Simulation summary

Ge2SiC (space group P-4m2)
functional: GGA-PBEsol
C33: 204.7 GPa
C44: 94.82 GPa
Poisson's ratio (Hill): 0.226
H_V (empirical estimate): 11.26 GPa
polycrystalline longitudinal elastic wave velocity v_l: 6.671 km/s
v_t (polycrystal): 3.971 km/s

Pd
functional: GGA-PBE
DOS within ~0.2 eV of E_F: 2.241 states/eV per atom
⟨v_F⟩: 2.740 10⁵ m/s
shear modulus (VRH average): 43.93 GPa
isotropic Young's modulus in the Voigt–Reuss–Hill (VRH) scheme: 121.3 GPa
C11: 202.5 GPa
C12: 153.2 GPa
experimental value: shear modulus 43 GPa (polycrystal), Young's modulus 123 GPa (fcc), C11 234 GPa, C12 176.1 GPa (0 K, adiabatic)

L12 ScGa₃, -0.75% biaxial strain in the (111) plane
functional: PET-OMAD-S (machine-learned potential)
atomic volume: 16.4 Å^3/atom
experimental value: unstrained ScGa3 (Pm-3m): volume 17.17 Å³/atom (diffraction)

SiGe (space group Pmma, no. 51)
functional: GGA-PBEsol
v_t (polycrystal): 3.784 km/s
elastic Debye temperature θ_D: 449.7 K

wurtzite BeSe
functional: GGA-PBEsol
average electron effective mass: 0.39 m0

TaTiC₂ (space group P4/mmm, no. 123), 1 + 1 superlattice
functional: r²SCAN
room-temperature resistivity: 15.3 μΩ-cm

MoRu₂Al (space group P4/mmm, no. 123)
functional: SevenNet-0 (machine-learned potential)
incompressibility: 264 GPa

ScInN₂ (space group P3m1, no. 156)
functional: PET-OMat-S (machine-learned potential)
formation energy per atom: -0.83 eV/atom

delta-Al₃Ni₂, at 2 GPa
functional: GGA-PBEsol
room-temperature resistivity: 5.0 μΩ-cm

BeZnS₂ (space group P4̄m2, no. 115), -3.6% uniaxial strain along [100]
functional: GGA-PBEsol
hole effective mass m_h* harmonically averaged over directions: 0.434 m0
energy difference ΔE with respect to the unstrained lattice: 9.015 meV atom⁻¹
uniaxial stress (tension positive): -4.786 GPa

CaC2-type BaO₂, -2.4% biaxial strain in the (001) plane
functional: GGA-PBEsol
remark: doubtful
minimum first-shell distance around Ba: 2.679 Å

ZnSe, at 0.5 GPa
functional: PBEsol+SOC
theoretical band gap: 1.13 eV
experimental value: ZnSe (F-43m) at ambient pressure: band gap 2.82 eV